First-principles data

Compound, Space group, System, Method, Calculated band gap [eV], observed
BaZn2BiP, F222, -, OFR2, 0.00, -
GeSiC2, P-4m2, at 8 GPa, GFN1-xTB (tight binding), 2.22, -
MgZnSi2Sb3P, P1, -0.8% strain applied along the [001] axis, r²SCAN, 0.87, -
ScGe2, Cmcm, -, HSE12s, 0.00, "band gap 0 eV (a metal, no gap)"